DFT results

## Li2BiNbO6 (R-3, No. 148), ε_biax = +1% in the (0001) plane
PET-MAD-S 1.6 (machine-learned potential) results
volume per atom: 11 Å3/atom

## CdZnSi2S6 (R3, No. 146), applied [11-20]–[1-100] shear of +1.12%
HSE06@PBE results
calculated electronic band gap: 2.4 eV

## PdPtGeSi (Pm, No. 6)
rVV10 results
density of states within about 0.2 eV of the Fermi energy: 0.255 states/eV per atom

## ScInN2 (Pm, No. 6)
DFT-PBEsol results
distance from nitrogen to the closest atom in its first coordination shell: 2.212 Å
d_max from N to its first coordination shell: 2.339 Å

## Li2NF (P-6m2, No. 187), at 15 GPa
DFT-PBEsol results
density of states within about 0.2 eV of the Fermi energy: 0.093 states/eV per atom

## NbPtS2Se2 (P3m1, No. 156)
DFT-PBEsol results
density of states within about 0.2 eV of the Fermi energy: 0.418 states/eV per atom

## BaSrTi2O6 (P4mm, No. 99)
DFT-r2SCAN results
calculated lowest direct bandgap: 2.799 eV
measured: BaSrTi2O6 (alloy, Pm-3m): smallest direct gap 3.96 eV (film, optical transmittance)

## Nb2Mo2Se5Te3 (Pm), +0.8% uniaxial strain along [001]
r2SCAN+rVV10 results
density of states within about 0.4 eV of the Fermi energy: 0.379 states/eV per atom
elastic strain energy: 0.120 meV per atom
axial stress under uniaxial loading (tensile positive): 0.370 GPa

## HfTiVN3 (P-3m1, No. 164), P-3m1 ordering, 33% unlike pairs
DFT-PBEsol results
density of states within about 0.4 eV of the Fermi energy: 0.518 states/eV per atom
energy per atom referenced to the P3m1 atomic arrangement: 0.987 meV per atom

## PdNi3Ag2Sn2 (Pm, No. 6), ε_biax = -0.75% in the (010) plane
SevenNet-0 (machine-learned potential) results
elastic strain energy: 0.613 meV per atom
mean biaxial stress (tension positive): -0.845 GPa

## SiC (P-6m2, No. 187)
rSCAN results
volume per atom: 9 Å3/atom
measured: SiC (R3m): volume 10.33 Å³/atom (diffraction)

## BaPbSn2O6 (P4/mmm), +0.8% biaxial strain in the (001) plane
DFT-PBE results
remark: doubtful
hole eff. mass (directional harmonic avg.): 1.323 mₑ

## SnGeSiN4 (Cm, No. 8)
DFT-PBEsol results
softest optical mode frequency at q = 0 (negative if unstable): 99.86 cm^-1

## calcite (CaCO3)
DFT-PBE results
softest optical mode frequency at q = 0 (negative if unstable): 110.6 cm^-1
mean electronic dielectric constant ε_∞: 2.719
zero-frequency electronic refractive index (directional average): 1.649
double refraction (n_e − n_o): -0.188
measured: electronic permittivity 2.63 (in the basal plane, infrared reflectance), refractive index 1.601 (calcite, single crystal, at 589 nm, mean of the principal indices), size of the birefringence 0.17 (calcite, at 589 nm)

## Ge2SeTe, freestanding sheet, uniaxial strain of +1% in the sheet plane, transverse to the shortest primitive vector
PBE0@PBE results
E_vac − E_CBM: 3.1 eV

## 1T-TaSe2 (P-3m1)
r2SCAN+rVV10 results
remark: without LO-TO splitting
highest Γ-point phonon frequency: 267 cm^-1